Q: What does r2SCAN+rVV10 give for alpha-SnSe?
A: The lattice parameter a is 11.58 Å, the lattice constant b is 4.126 Å, the lattice parameter c is 4.571 Å, the theoretical density is 6.014 g/cm^3, the mean NN distance is 2.753 Å and the shortest Se–neighbor distance in the first coordination shell is 2.753 Å.
In experiments on it, a = 11.516, b = 4.151, c = 4.446 Å (295 K, powder XRD, on the paper's own axes) and the density is 6.179 g/cm³ (orthorhombic, 300 K).

Q: What does HSE give for ScZr2Zn (space group I-4m2)?
A: The E_f is -0.03 eV atom⁻¹.

Task: estimate the GGA-PBEsol result for FrCdCl3 (space group Pm-3m).
Answer: static dielectric constant κ 11.4

Task: estimate the PET-OMat-S+D3(BJ) (machine-learned potential) result for YLiSe2 (space group P-3m1).
Answer: E_f -1.73 eV atom⁻¹

Q: What does HISS give for TaAlRu4 (space group F-43m)?
A: The average volume per atom is 14.7 Å³ per atom.

Q: What does PET-OMAD-S (machine-learned potential) give for Cs3RbLi2P2 (space group Pm)?
A: The average volume per atom is 33.0 Å³ per atom.

Task: estimate the MACE-MPA-0 (machine-learned potential) result for Ba2IrZnN (space group P4/mmm) (under uniaxial strain of +1% in the [110] direction).
Answer: average volume per atom 26.9 Å³ per atom

Q: What does GGA-PBEsol give for Y2ZnSi (space group Amm2) (cell parameters taken from Y2ZnAl)?
A: The calculated band gap Eg is 0.00 eV.

Task: estimate the LDA+SOC result for MgTe (space group Fm-3m) (biaxially strained by +1.5% in the (111) plane).
Answer: calculated band gap Eg 0.00 eV
Experiment gives unstrained MgTe (phase not stated) a band gap of 3.49 eV.

Q: What does GGA-PBEsol give for Hf4Co (space group I4/m) (at 6 gigapascals)?
A: The lowest zone-center optical phonon frequency (negative if imaginary) is 52.76 cm-1.

Task: estimate the optB88-vdW result for Au2SnSb (space group R-3m) (biaxially strained by -0.75% in the (11-20) plane).
Answer: average volume per atom 24.5 Å³ per atom

Q: What does r2SCAN+D3(BJ) give for RaBi2O6 (space group P-31m)?
A: The E_f is -1.50 eV atom⁻¹.